Task: estimate the PET-OMat-S (machine-learned potential) result for YSc2S3 (space group P-3m1).
Answer: G_Hill 38.03 GPa, VRH Young's modulus 100.8 GPa, elastic modulus C11 144.6 GPa, elastic modulus C12 59.03 GPa, elastic modulus C13 83.97 GPa and elastic modulus C33 121.1 GPa

Task: estimate the PBEsol0 result for LiCu2Rh3S6 (space group R-3) (remark: doubtful: the cell and its end members may not have kept one structure).
Answer: ΔH_mix relative to LiRhS2 (P-3m1) and CuRhS2 (P-3m1) 0.239 meV atom⁻¹

Q: What does PET-OMat-S (machine-learned potential) give for Rh8CoNi (space group P2/m)?
A: The G_Hill is 131.8 GPa, the VRH Young's modulus is 329.2 GPa, the maximum zone-centre phonon frequency ω_max of the modelled cell is 253.4 cm-1, the ΔH_mix relative to Rh4Co (R-3m) and Rh4Ni (R-3m) is -0.151 meV atom⁻¹, the ν_H is 0.249 and the longitudinal wave velocity of the polycrystalline aggregate is 5.841 km s⁻¹.

Task: estimate the r2SCAN+D4 result for Ba4As2HBr (space group R-3m) (-1.5% biaxial strain in the (0001) plane).
Answer: energy difference ΔE with respect to the unstrained lattice 2.335 meV atom⁻¹ and mean in-plane stress σ_∥ (positive = tensile) -0.720 GPa

Q: What does r2SCAN give for Nb4InC2Te (space group P-6m2)?
A: The theoretical density is 8.260 g/cm³, the nearest-neighbor distance averaged over all atoms is 2.401 Å, the lattice constant a is 3.300 Å, the c is 13.60 Å and the average Te-site bond length (6 nearest neighbors) is 2.890 Å.

Q: What does SG4 give for Sn3Ge4C3 (space group Cm) (remark: doubtful: the k-mesh, or the interpolation on it, may be too coarse)?
A: The electronic DOS in a window of about ±0.4 eV centered on the Fermi energy is 0.226 states/eV per atom.

Task: estimate the r2SCAN result for WC-type zirconium monosulfide (space group P-6m2) (-1% biaxial strain in the (10-10) plane).
Answer: electronic DOS in a window of about ±0.2 eV centered on the Fermi energy 0.086 states/eV per atom, energy difference ΔE with respect to the unstrained lattice 3.138 meV atom⁻¹ and mean in-plane stress σ_∥ (positive = tensile) -2.876 GPa

Q: What does PBEsol give for Zr4C2TeSe (space group P-6m2) (remark: without LO-TO splitting)?
A: The highest-frequency Γ mode without LO–TO splitting is 548 cm-1.

Q: What does SevenNet-0 (machine-learned potential) give for CdMg3TeSSe2 (space group Amm2)?
A: The heat of formation is -1.04 eV/atom.

Task: estimate the PBEsol result for Ti6MoSn (space group Pm-3).
Answer: volume per atom 16.7 A^3/atom

Q: What does BEEF-vdW give for CdSnBr6 (space group R-3)?
A: The directionally averaged hole effective mass (harmonic mean) is 0.846 m_e, the G_Hill is 9.48 GPa, the VRH Young's modulus is 24.36 GPa, the elastic modulus C11 is 28.58 GPa and the elastic modulus C12 is 10.68 GPa.

Experiment gives unstrained Bi2S3 (Pnma) a volume of 25.35 Å³/atom (diffraction).
Q: What does PET-OMat-S+D3(BJ) (machine-learned potential) give for bismuthinite (bismuth(III) sulfide) (-1.6% uniaxial strain along [001])?
A: The volume per atom is 24.0 A^3/atom.

Q: What does PBEsol give for PbGe2Te3 (space group Cm) (+1% biaxial strain in the (001) plane) (remark: doubtful)?
A: The mean high-frequency relative permittivity is 40.13 and the mean long-wavelength refractive index is 6.335.

Task: estimate the AM05 result for Ru7Rh2 (space group P-31m).
Answer: computed bandgap energy 0.00 eV

Q: What does PBEsol give for MgIrNi2C (space group P4/mmm)?
A: The basal-plane ρλ is 15.88 10⁻¹⁶ Ω m², the c-axis resistivity–mean free path product is 9.255 10⁻¹⁶ Ω m², the ν_H is 0.318, the longitudinal wave velocity of the polycrystalline aggregate is 5.806 km s⁻¹, the transverse elastic wave velocity in the polycrystal is 3.001 km s⁻¹ and the Debye temperature from elastic constants is 441.2 K.

Q: What does HSE06 give for NaCdPO4 (sodium cadmium phosphate) (space group I-4)?
A: The computed direct band gap is 5.466 eV.

Q: What does PET-MAD-S 1.6 (machine-learned potential) give for HfTiSi4C6 (space group Cm)?
A: The heat of formation is -0.23 eV/atom.

Q: What does evGW@r2SCAN give for P2S3 (space group Pnma)?
A: The computed bandgap energy is 1.46 eV.

Task: estimate the r2SCAN result for Mg4ZnHgO6 (space group C2/m).
Answer: heat of formation -2.19 eV/atom

Q: What does r2SCAN-L give for NbMo (space group Pm-3m)?
A: The volume per atom is 16.8 A^3/atom.

Q: What does HSE06 give for MgPdNiIn (space group F-43m)?
A: The computed bandgap energy is 0.00 eV.

In the lab, TaIrGe (F-43m) shows a band gap of 1.64 eV (cubic half-Heusler (LiAlSi-type), ceramic, 300 K, UV-vis diffuse reflectance).
Task: estimate the SCAN+rVV10 result for TaIrGe (space group F-43m).
Answer: computed bandgap energy 1.09 eV

Task: estimate the r2SCAN+D3(BJ) result for K3CuO2 (space group Ibam).
Answer: computed bandgap energy 1.98 eV

Task: estimate the HSE06 result for InGa3Al2Sb6 (space group C222).
Answer: computed direct band gap 1.077 eV

Q: What does PBEsol give for NaLiZnSiSe4 (space group Pc)?
A: The Debye temperature from elastic constants is 201.5 K.

Task: estimate the MACE-MPA-0 (machine-learned potential) result for NbNiGe (space group I4/mmm).
Answer: bulk modulus B_0 187 GPa

Task: estimate the LDA result for CaAl2Te4 (space group I422).
Answer: heat of formation -0.76 eV/atom

Task: estimate the PBEsol result for SiGe (space group Imm2) (-0.8% biaxial strain in the (001) plane).
Answer: volume per atom 22.3 A^3/atom

In the lab, Ga2O3 (C2/m) shows a volume of 10.44 Å³/atom (273 K, diffraction).
Task: estimate the PET-MAD-S 1.6 (machine-learned potential) result for Ga2O3 (space group Pnnm).
Answer: volume per atom 14.4 A^3/atom

Task: estimate the SevenNet-l3i5+D3(BJ) (machine-learned potential) result for KAuO2 (space group C2/m).
Answer: bulk modulus B_0 50 GPa

Q: What does HSE06 give for Rb2HfCl4Br2 (space group I4/mmm)?
A: The computed bandgap energy is 4.96 eV.

Q: What does PET-OMat-S (machine-learned potential) give for Sn5Ge4C3 (space group Cm)?
A: The lowest optical phonon frequency at Γ (imaginary shown as negative) is 34.93 cm-1.